First-principles data

| Formula | Space group | Case | Theory | Remark | Result | experiment |
|---|---|---|---|---|---|---|
| VCo2Al | Fm-3m | - | r²SCAN | - | N(E) within ~0.2 eV of E<sub>F</sub> 0.304 states/eV per atom; mean Fermi velocity ⟨v<sub>F</sub>⟩ 3.292 10⁵ m/s; DOS spin polarization near E<sub>F</sub> 98.32 %; maximum atom-resolved spin moment 1.116 Bohr magnetons | ordered moment 0.92 μB (for Co) |
| Ba<sub>2</sub>GaO<sub>4</sub> | I4/mmm | - | HSE | - | N(E) within ~0.2 eV of E<sub>F</sub> 0.713 states/eV per atom | - |
| WIr<sub>2</sub> | Cmcm | - | GGA-PBEsol | - | N(E) within ~0.2 eV of E<sub>F</sub> 0.574 states/eV per atom; directionally averaged bare plasma frequency 4.421 eV; directionally averaged resistivity–mean free path product 11.93 10⁻¹⁶ Ω m² | - |
| Ba2Sn | I4/mmm | - | HSE | doubtful: it relaxed to a cell whose proportions differ from the given one's by over 8% | N(E) within ~0.2 eV of E<sub>F</sub> 0.754 states/eV per atom; mean Fermi velocity ⟨v<sub>F</sub>⟩ 5.165 10⁵ m/s | - |
| SrCu | R-3m | [0001] axis strained by -3%, remaining dimensions unchanged | PBEsol+D3(BJ) | - | N(E) within ~0.2 eV of E<sub>F</sub> 0.563 states/eV per atom; mean Fermi velocity ⟨v<sub>F</sub>⟩ 4.780 10⁵ m/s | - |
| A15 Nb<sub>3</sub>Sn | Pm-3n | uniaxial [001] strain of +0.8% | WC | - | N(E) within ~0.2 eV of E<sub>F</sub> 1.401 states/eV per atom | - |
| WB<sub>2</sub> | R-3m | - | r2SCAN-L | - | N(E) within ~0.2 eV of E<sub>F</sub> 0.309 states/eV per atom | - |
| HfMo<sub>2</sub>VC<sub>4</sub> | I4/mmm | - | r²SCAN | - | N(E) within ~0.2 eV of E<sub>F</sub> 0.516 states/eV per atom | - |
| SrCaPt<sub>3</sub>Zn | R3m | under 10 GPa pressure | r²SCAN | - | N(E) within ~0.2 eV of E<sub>F</sub> 0.250 states/eV per atom | - |
| Ca2HfNbSb4 | P2/m | - | HSE | - | N(E) within ~0.2 eV of E<sub>F</sub> 0.408 states/eV per atom | - |
| PtNi2Al3 | P4/mmm | - | HSEsol | - | N(E) within ~0.2 eV of E<sub>F</sub> 0.297 states/eV per atom | - |
| Y<sub>2</sub>RuNiZn | Imm2 | - | GGA-PBEsol | - | N(E) within ~0.2 eV of E<sub>F</sub> 0.666 states/eV per atom | - |